First-principles data

PET-MAD-S 1.6 (machine-learned potential) gives orthorhombic NaYSeTe [I2_12_12_1, orthorhombic] a volume of 33 Å³/atom.
GGA-PBEsol predicts that CoCuIn3 [P3m1] (+1% biaxial strain in the (11-20) plane) has a resistivity at 300 K of 11 μΩ cm.
r²SCAN predicts that monoclinic Zr2NbMo5 [C2/m, monoclinic] (using the Ti2NbMo5 cell parameters) has a resistivity at 300 K of 9 μΩ cm.
MACE-MPA-0 (machine-learned potential) gives tetragonal Nb5Fe [P4/mmm, tetragonal] (+1.6% biaxial strain parallel to (001)) a lowest optical phonon at the zone centre (negative if imaginary) of 61.10 cm⁻¹.
MACE-MPA-0+D3(BJ) (machine-learned potential) gives orthorhombic Cd2Zn3S3Se2 [Imm2, orthorhombic] a volume of 23 Å³/atom.
LDA predicts that monoclinic MgZnCd2Te4 [Cm, monoclinic] (under biaxial strain of +3% in the (010) plane, other dimensions fixed) has a calculated smallest direct gap of 0.860 eV.
GGA-PBEsol gives tetragonal Ta2WMo [P4mm, tetragonal] a lowest optical phonon at the zone centre (negative if imaginary) of 121.3 cm⁻¹, a resistivity from phonons at 300 K (in the basal plane) of 4.951 μΩ cm, a resistivity from phonons at 300 K (along c) of 5.504 μΩ cm, an electron-phonon coupling constant λ of 0.279 and an electrons' mean free path at 300 K of 14.87 nm.
GGA-PBEsol gives Nb5AlC2 [P-6m2] a volume of 15 Å³/atom.
OFR2 gives rhombohedral Ga3Al2N4P [R3m, rhombohedral] a volume of 12 Å³/atom.
GGA-PBEsol gives AgAlSiO4 [I-4] an elastic constant C33 of 102.7 GPa, an elastic constant C44 of 38.59 GPa, a Poisson's ratio (Hill average) of 0.321, a longitudinal speed of sound in a polycrystal of 5.489 km/s, a transverse speed of sound in a polycrystal of 2.817 km/s and an elastic Debye temperature of 396.8 K.
GGA-PBEsol gives orthorhombic Cu2In4SbPSe4 [C222, orthorhombic] a lowest optical phonon at the zone centre (negative if imaginary) of 40.44 cm⁻¹.
r2SCAN+SOC predicts that LaRuBN [P4/nmm] has a density of states within about 0.2 eV of the Fermi level of 0.419 states/eV per atom.
r²SCAN predicts that antiperovskite La3InO [Pm-3m] has a density of 6.925 g/cm³, a mean distance to the nearest neighbour of 2.752 Å, a lattice constant a of 5.082 Å and a mean distance from the In site to its 12 nearest neighbours of 3.594 Å. In experiments on La3InO (Pm-3m), a = 5.19 Å (powder).
LAK predicts that LiHfPtGa [F-43m] has a hole mass (harmonic mean over directions) of 0.518 m_e.
GGA-PBEsol gives Tl2SbBi [I-42d] a volume of 38 Å³/atom.
LDA gives γ′-Ni3Al [Pm-3m] (+1.6% biaxial strain in the (001) plane) (remark: doubtful) a volume of 11 Å³/atom.